Simulation summary

| Compound | Space group | Case | Functional | Volume per atom [Å³/atom] | experiment |
|---|---|---|---|---|---|
| Cu5RhPt2 | P3m1 | - | r2SCAN | 13.1 | - |
| MnP-type vanadium monosulfide | - | uniaxial [100] strain of +0.8% | PBEsol | 13.0 | unstrained VS (Pnma): volume 14.11 Å³/atom (diffraction) |
| PbW₃ | Pm-3n | +0.5% equibiaxial strain in (111) | r2SCAN | 17.4 | - |
| Al₃Mo | P6₃/mmc | - | PBEsol | 14.9 | Al3Mo (Cm): volume 15.11 Å³/atom (diffraction) |
| silver gallium telluride | I-42d | +1.5% equibiaxial strain in (001) | MACE-MPA-0 (machine-learned potential) | 32.1 | unstrained AgGaTe2 (I-42d): volume 29.51 Å³/atom (diffraction) |
| Rb2K2Ag2AsP | P1 | P1 order with 67% unlike pairs | PBEsol | 29.5 | - |
| AuSbTe₂ | Amm2 | - | mBEEF | 25.9 | - |
| Hf₅Si₂Sn | I4/mcm | - | PET-OMat-S (machine-learned potential) | 19.6 | - |
| cesium tetrafluoroargentate(III) | P4/mmm | - | SCAN | 18.3 | - |
| CuPS2 | R3m | - | MACE-MPA-0 (machine-learned potential) | 19.2 | - |
| GaInNa₂Te₄ | Fmm2 | - | SG4 | 35.7 | - |
| lithium orthoantimonate | I4/mmm | - | vdW-DF2 | 10.5 | Li3SbO4 (P2/c): volume 9.49 Å³/atom (293 K, diffraction) |